{"compound": "Sr2BiTaO6", "space_group": "R-3", "system": "+3% biaxial strain in the (0001) plane", "method": "PET-OMAD-S+D3(BJ) (machine-learned potential)", "energy relative to the unstrained structure [meV per atom]": 22.95, "average in-plane stress (tensile positive) [GPa]": 8.264}
{"compound": "cubic HoKCs2Cl6", "space_group": "Fm-3m", "method": "LDA", "largest atomic spin magnetic moment [μB]": 3.809}
{"compound": "monoclinic Ga3In3S2Se4", "space_group": "Cm", "method": "rev-vdW-DF2", "directionally averaged hole effective mass (harmonic mean) [m_e]": 0.196}
{"compound": "monoclinic Hg3MgS2Se2", "space_group": "Cm", "method": "GGA-PBEsol", "formation enthalpy [eV per atom]": -0.4}
{"compound": "tetragonal Nb4CN2", "space_group": "I4/mmm", "system": "-1.5% biaxial strain parallel to (001)", "method": "GGA-PBE", "average volume per atom [Å^3/atom]": 12}
{"compound": "monoclinic Pb3Se2Te", "space_group": "C2/c", "system": "-0.8% biaxial strain parallel to (100)", "method": "GFN1-xTB (tight binding)", "energy relative to the unstrained structure [meV per atom]": 0.916, "average in-plane stress (tensile positive) [GPa]": -0.679}
{"compound": "trigonal TiZrS2Se2", "space_group": "P3m1", "system": "-3% biaxial strain parallel to (0001)", "method": "SevenNet-0+D3(BJ) (machine-learned potential)", "average volume per atom [Å^3/atom]": 20}
{"compound": "KRbSn2I6", "space_group": "P4/mmm", "method": "GGA-PBE", "average volume per atom [Å^3/atom]": 49}
{"compound": "fluorite-type SnO2", "method": "GGA-PBE", "remark": "doubtful: the gap is so narrow that the bands may be crossed or inverted", "calculated bandgap [eV]": 0.1, "experiment": "SnO2 (rutile, P42/mnm): band gap 3.59 eV (direct forbidden)"}
{"compound": "trigonal Zn3S2Se", "space_group": "P3m1", "method": "GGA-PBE", "average volume per atom [Å^3/atom]": 21}
{"compound": "orthorhombic ordered Hf0.75Ti0.25N", "space_group": "Imm2", "method": "r²SCAN", "average volume per atom [Å^3/atom]": 11}
{"compound": "Rb3K2Mn3O6", "space_group": "I-42d", "method": "PBE+U", "average volume per atom [Å^3/atom]": 21}
{"compound": "trigonal ordered ZnSe0.5Te0.5", "space_group": "P3m1", "system": "(11-20)-plane biaxial strain: -1.5%, cell clamped out of plane", "method": "PBEsol+U", "energy relative to the unstrained structure [meV per atom]": 5.202, "average in-plane stress (tensile positive) [GPa]": -2.135}
{"compound": "Ga4AlPAs4", "space_group": "Cm", "system": "+2.25% biaxial strain in the (001) plane", "method": "r²SCAN", "calculated E_g^dir [eV]": 1.160}
{"compound": "cubic NbC", "space_group": "F-43m", "method": "PET-MAD-S 1.6 (machine-learned potential)", "average volume per atom [Å^3/atom]": 14, "experiment": "NbC (Fm-3m): volume 11.16 Å³/atom (diffraction)"}
{"compound": "Al4PAs3", "space_group": "I-42m", "method": "mBJ", "calculated E_g^dir [eV]": 2.248}
{"compound": "orthorhombic Al3InSb2As2", "space_group": "Amm2", "method": "GGA-PBEsol", "calculated E_g^dir [eV]": 0.290}
{"compound": "rhombohedral Al2YLaO6", "space_group": "R32", "system": "+1.6% biaxial strain parallel to (0001)", "method": "GGA-PBEsol", "average volume per atom [Å^3/atom]": 11}
{"compound": "monoclinic Sn2VHfS8", "space_group": "C2/m", "method": "MACE-MPA-0 (machine-learned potential)", "incompressibility [GPa]": 42}
{"compound": "rutile IrO2", "method": "GGA-PBEsol", "softest optical mode frequency at q = 0 (negative if unstable) [1/cm]": 172.2}
{"compound": "Fe3CoNi8", "space_group": "P2/m", "system": "+1.5% biaxial strain in the (010) plane", "method": "r²SCAN", "total magnetic moment per atom [Bohr magnetons per atom]": 1.4}
{"compound": "trigonal WTaSe2Te2", "space_group": "P3m1", "method": "optB86b-vdW", "density of states N(E) averaged over approximately E_F ± 0.2 eV [states/eV per atom]": 0.551}
{"compound": "rhombohedral Nb2TiSe6", "space_group": "R-3", "method": "LDA", "softest optical mode frequency at q = 0 (negative if unstable) [1/cm]": 107.8}
{"compound": "PbCl2-type CaF2", "method": "r²SCAN", "remark": "doubtful: it includes the strain energy of another functional's geometry", "formation enthalpy [eV per atom]": -4.2, "experiment": "CaF2 (Fm-3m): formation enthalpy -290.3 kcal/mol"}
{"compound": "trigonal Zn3SSeTe", "space_group": "P3m1", "system": "-0.75% biaxial strain parallel to (0001)", "method": "GW (G0W0@PBE)", "calculated bandgap [eV]": 0.8}
{"compound": "IrCo2", "space_group": "P-3m1", "method": "GGA-PBEsol", "remark": "not the ground state", "average volume per atom [Å^3/atom]": 12}
{"compound": "orthorhombic Na2SiO3", "space_group": "Cmc2_1", "system": "-1.2% biaxial strain parallel to (010)", "method": "HSE06@PBE", "calculated bandgap [eV]": 5.7}
{"compound": "tetragonal InScYN3", "space_group": "I4mm", "system": "(100)-plane biaxial strain: -3%, cell clamped out of plane", "method": "SCAN", "energy relative to the unstrained structure [meV per atom]": 38.50, "average in-plane stress (tensile positive) [GPa]": -15.92}
{"compound": "cubic AlAgRuTa", "space_group": "F-43m", "method": "PET-OMAD-S (machine-learned potential)", "softest optical mode frequency at q = 0 (negative if unstable) [1/cm]": 108.5}
{"compound": "orthorhombic Ti2NbHf2C5", "space_group": "Imm2", "system": "+2% biaxial strain parallel to (001)", "method": "r²SCAN", "average volume per atom [Å^3/atom]": 12}
{"compound": "B2 AlPt", "space_group": "Pm-3m", "method": "LDA", "incompressibility [GPa]": 215}
{"compound": "Bi2Te2Se", "system": "2D slab, biaxial in-plane strain ε = +3%", "method": "HSE06@PBE", "remark": "doubtful", "E_vac − E_VBM [eV]": 6.4}